Calculated properties

Formula & Symmetry & Case & Method & Result & measured \\
\hline
In & I4/mmm & - & PBEsol & calculated density 7.452 g/cm^3; average nearest-neighbor distance 3.277 angstrom & density = 7.31 g/cm³ (face-centred tetragonal, 293 K) \\
TiNbCo$_4$ & F-43m, #216 & -1.5% isotropic strain within the (001) plane & PBE & calculated density 8.501 g/cm^3; average nearest-neighbor distance 2.456 angstrom; shortest Nb–neighbor distance in the first coordination shell 2.740 angstrom; distance from Nb to its farthest first-shell neighbor 2.880 angstrom; relative change in the (001) interplanar spacing 1.365 % & - \\
PdMn & P4/mmm, #123 & - & PBEsol & calculated density 9.609 g/cm^3; average nearest-neighbor distance 2.671 angstrom; unit-cell parameter a 2.773 angstrom; length of lattice vector c 3.627 angstrom; mean distance between the palladium site and the 12 closest atoms 2.705 angstrom & a = 2.877, c = 3.585 Å (diffraction) \\
CuFeBr$_4$ & Cmmm, #65 & - & PBEsol & calculated density 5.058 g/cm^3; average nearest-neighbor distance 2.484 angstrom; unit-cell parameter a 8.437 angstrom; b 9.394 angstrom; length of lattice vector c 3.637 angstrom; mean distance between the bromine site and the 3 closest atoms 2.578 angstrom & - \\
ordered Zn$_{0.5}$Hg$_{0.5}$La$_2$Se$_4$ & I-4, #82 & - & PBE & calculated density 5.322 g/cm^3; average nearest-neighbor distance 2.734 angstrom; unit-cell parameter a 9.991 angstrom; length of lattice vector c 9.086 angstrom; mean distance between the zinc site and the 8 closest atoms 3.130 angstrom & - \\
C2Si & P3m1 & - & r2SCAN & calculated density 3.244 g/cm^3; average nearest-neighbor distance 1.720 angstrom; unit-cell parameter a 2.930 angstrom; length of lattice vector c 7.176 angstrom; mean distance between the carbon site and the 4 closest atoms 1.775 angstrom & - \\
ScCu$_2$GaO$_4$ & P-3m1, #164 & - & PBE & calculated density 5.192 g/cm^3; average nearest-neighbor distance 1.906 angstrom; unit-cell parameter a 3.134 angstrom; length of lattice vector c 11.50 angstrom; mean distance between the gallium site and the 6 closest atoms 2.057 angstrom & - \\
ordered AlTe$_{0.5}$Se$_{0.5}$ & R3m, #160 & - & PBE+D3(BJ) & calculated density 3.951 g/cm^3; average nearest-neighbor distance 2.549 angstrom; unit-cell parameter a 3.902 angstrom; length of lattice vector c 24.91 angstrom; mean distance between the aluminum site and the 4 closest atoms 2.565 angstrom & - \\
BiSBr (bismuth sulfide bromide) & Pmmn, #59 & - & rev-vdW-DF2 & calculated density 5.814 g/cm^3; average nearest-neighbor distance 2.849 angstrom; unit-cell parameter a 4.135 angstrom; b 5.594 angstrom; length of lattice vector c 7.925 angstrom; mean distance between the bismuth site and the 6 closest atoms 2.852 angstrom & BiSBr (Pnma): density = 6.83 g/cm³ (298 K, X-ray) \\
AgInSe$_2$ (silver indium diselenide) & R3m, #160 & - & r2SCAN & calculated density 5.582 g/cm^3; average nearest-neighbor distance 2.582 angstrom; unit-cell parameter a 4.336 angstrom; length of lattice vector c 20.86 angstrom; minimum distance from Ag to any other atom 2.566 angstrom & AgInSe2 (chalcopyrite, I-42d): density = 5.81 g/cm³ (X-ray) \\
InAlO$_3$ & R3c, #161 & - & PBE & calculated density 5.977 g/cm^3; average nearest-neighbor distance 1.951 angstrom; unit-cell parameter a 5.199 angstrom; length of lattice vector c 13.52 angstrom; mean distance between the indium site and the 6 closest atoms 2.214 angstrom & - \\
LuRu$_5$ & P6/mmm, #191 & - & PBE & calculated density 11.29 g/cm^3; average nearest-neighbor distance 2.662 angstrom; unit-cell parameter a 5.147 angstrom; length of lattice vector c 4.362 angstrom; mean radius of the first coordination shell around the ruthenium site 2.617 angstrom & - \\
ScSbSeTe$_2$ & C2/m, #12 & - & PBE+D3(BJ) & calculated density 5.864 g/cm^3; average nearest-neighbor distance 2.844 angstrom; unit-cell parameter a 19.83 angstrom; b 4.046 angstrom; length of lattice vector c 7.117 angstrom; conventional unit-cell parameter β 96.50 deg & - \\
Li$_3$Ag & Fm-3m, #225 & +2.4% isotropic strain within the (001) plane & PBEsol & calculated density 3.289 g/cm^3; average nearest-neighbor distance 2.766 angstrom; shortest Ag–neighbor distance in the first coordination shell 2.766 angstrom; distance from Ag to its farthest first-shell neighbor 2.766 angstrom; relative change in the (001) interplanar spacing -4.014 % & - \\
B2 ScPt & Pm-3m, #221 & - & PBEsol & calculated density 11.48 g/cm^3; average nearest-neighbor distance 2.825 angstrom; unit-cell parameter a 3.262 angstrom; mean distance between the platinum site and the 8 closest atoms 2.825 angstrom & a = 3.268 Å (CsCl type) \\
NaBiTi$_2$O$_6$ (bismuth sodium titanate) & I-42m, #121 & - & PBEsol & calculated density 6.223 g/cm^3; average nearest-neighbor distance 2.051 angstrom; unit-cell parameter a 5.378 angstrom; length of lattice vector c 7.818 angstrom; mean distance between the bismuth site and the 8 closest atoms 2.542 angstrom & Na0.5Bi0.5TiO3 (alloy, rhombohedral perovskite, R3c): density = 6.01 g/cm³ (ceramic, X-ray density, powder XRD Rietveld) \\
ordered InP$_{0.4}$Sb$_{0.6}$ & I-4m2, #119 & - & PBE & calculated density 5.162 g/cm^3; average nearest-neighbor distance 2.722 angstrom; unit-cell parameter a 4.498 angstrom; length of lattice vector c 31.84 angstrom; mean distance between the phosphorus site and the 4 closest atoms 2.650 angstrom & - \\
Rb (rubidium) & P1, #1 & - & PBE & calculated density 1.558 g/cm^3; average nearest-neighbor distance 4.890 angstrom; unit-cell parameter a 8.315 angstrom; b 8.319 angstrom; length of lattice vector c 11.84 angstrom; minimum distance from Rb to any other atom 4.874 angstrom & Rb (Im-3m): density = 1.53 g/cm³ (at STP) \\
HgGaO$_2$ & P4mm, #99 & - & PBE+D3(BJ) & calculated density 8.473 g/cm^3; average nearest-neighbor distance 2.067 angstrom; unit-cell parameter a 3.785 angstrom; length of lattice vector c 4.136 angstrom; mean distance between the mercury site and the 4 closest atoms 2.497 angstrom & - \\
MoWO4 & P-6m2 & - & rev-vdW-DF2 & calculated density 8.252 g/cm^3; average nearest-neighbor distance 2.044 angstrom; unit-cell parameter a 2.825 angstrom; length of lattice vector c 10.01 angstrom; mean distance between the oxygen site and the 3 closest atoms 2.044 angstrom & - \\
α-tin(II) sulfide & Pnma, #62 & - & rVV10 & calculated density 4.822 g/cm^3; average nearest-neighbor distance 2.681 angstrom; unit-cell parameter a 11.53 angstrom; b 4.067 angstrom; length of lattice vector c 4.429 angstrom; mean distance between the sulfur site and the 3 closest atoms 2.701 angstrom & density = 5.08 g/cm³ (288 to 298 K), a = 11.2, b = 3.987, c = 4.334 Å (diffraction, on the paper's own axes) \\
MoPtSe$_2$Te$_2$ & P3m1, #156 & - & rev-vdW-DF2 & calculated density 8.165 g/cm^3; average nearest-neighbor distance 2.615 angstrom; unit-cell parameter a 3.693 angstrom; length of lattice vector c 12.12 angstrom; mean distance between the molybdenum site and the 6 closest atoms 2.688 angstrom & - \\
CsBaI$_3$ & Pm-3m, #221 & - & PBEsol & calculated density 3.728 g/cm^3; average nearest-neighbor distance 3.583 angstrom; unit-cell parameter a 6.618 angstrom; mean distance between the barium site and the 6 closest atoms 3.309 angstrom & CsBaI3 (phase not stated): density = 4.8 g/cm³ (single crystal, Eu-doped) \\
ordered In$_{1.5}$Al$_{0.5}$O$_3$ & Cm, #8 & - & PBEsol & calculated density 6.108 g/cm^3; average nearest-neighbor distance 1.956 angstrom; unit-cell parameter a 12.95 angstrom; b 3.275 angstrom; length of lattice vector c 6.049 angstrom & - \\